First-principles data

A film, in (100) orientation, of GeTe (around 12 Å in thickness) was studied in DFT (LDA), where its computed smallest direct gap equals 0.483 eV.
The (010) surface of BaSeS [Cc] (7.4 Å film) was studied in DFT (PBE), where its computed smallest direct gap equals 1.103 eV.
Within RPBE, a (0 1 0) slab of GaIn2PAs2 [Cm, No. 8] (thickness t = 8.3 Å) is found to have a computed smallest direct gap of 1.246 eV.
Within DFT (PBEsol), a (10-10) slab of GaInS3 [R32, No. 155] (thickness t = 3.7 Å) is found to have a computed smallest direct gap of 1.881 eV. In experiments on bulk GaInS3 (P61), the band gap is 2.73 eV (imaging spectroscopic ellipsometry).
A sheet of rhombohedral BiI3 [R-3] (1 layer) was studied in hybrid DFT (HSE06), where its computed smallest direct gap equals 3.532 eV. In experiments on bulk BiI3 (R-3), the smallest direct gap is 1.96 eV (single crystal, spectroscopic ellipsometry).
Within DFT (PBE), 3C-SiC [F-43m, No. 216] is found to have a computed smallest direct gap of 4.583 eV. As measured, it has a smallest direct gap of 5.8 eV (3C, X5v-X1c critical point transition, assigned with band calculation, reflectivity).
Within hybrid DFT (HSE06), a (1 1 0) slab of AlInN2 [I-42d, No. 122] (thickness t = 6.6 Å) is found to have a computed smallest direct gap of 2.526 eV. As measured, Al0.5In0.5N (alloy, wurtzite, P63mc) has an optical gap of 2.56 eV (film, sputtered on sapphire, degenerate n-type 10^20-10^21 cm-3, Burstein-Moss shifted).
Within DFT (LDA), the (001) surface of Cs2Se [Pnma] (10.7 Å film) is found to have a computed smallest direct gap of 1.566 eV.
Within DFT (PBE), a (1 0 0) slab of tetragonal LaOCl [P4/nmm, No. 129] (thickness t = 6.1 Å) is found to have a computed smallest direct gap of 4.197 eV.
wurtzite CdSe was studied in DFT (r2SCAN), where its computed smallest direct gap equals 1.088 eV. In experiments on it, the band gap is 1.75 eV (hexagonal).
The (0001) surface of alpha-quartz SiO2 [P3221] (10.9 Å film) was studied in HSE06@PBE, where its computed smallest direct gap equals 5.744 eV. Experiment gives bulk SiO2 (P42/mnm) an optical gap of 8.75 eV (single crystal, 290 K, optical absorption threshold).
Within r2SCAN+rVV10, a freestanding sheet of FePTe3 [R-3, No. 148] (layer count 1) is found to have a computed smallest direct gap of 0.511 eV.
In2TeSe [R3m, No. 160] was studied in r2SCAN+D3(BJ), where its computed smallest direct gap equals 0.421 eV.
A freestanding sheet of CdI2-type MgCl2 (layer count 1) was studied in HSE06@PBE, where its computed smallest direct gap equals 7.449 eV. In the lab, bulk MgCl2 (R-3m) shows a band gap of 9.2 eV.
Within DFT (PBEsol), the (100) surface of ThAgPO [P4/nmm] (4.0 Å film) is found to have a computed smallest direct gap of 0.161 eV.
Within DFT (PBEsol), a (11-20) slab of MoWN2 [P3m1, No. 156] (thickness t = 5.8 Å) (remark: doubtful: the gap is so narrow that the bands may be crossed or inverted) is found to have a computed smallest direct gap of 0.100 eV.